Simulation summary

MgMnO3 (R-3)
functional: derived from a Pourbaix diagram (r2SCAN+U, with tabulated energies of ions and oxides)
highest energy above the Pourbaix hull per Mn atom at pH 14 for potentials from 0.6 to 1.5 V: 0.54 eV

Li4MgP2 (R-3m)
functional: DFT-r2SCAN
density: 1.81 g/cc
energy above the convex hull of competing phases: 76 meV per atom
atomization energy per atom: 2.88 eV atom⁻¹

Li3YO3 (Pm-3m, cubic)
functional: DFT-HSE06
calculated VBM–CBM gap: 3.3 eV

FeSbO4 (Cmmm)
functional: DFT-r2SCAN
formation energy per atom: -1.6 eV atom⁻¹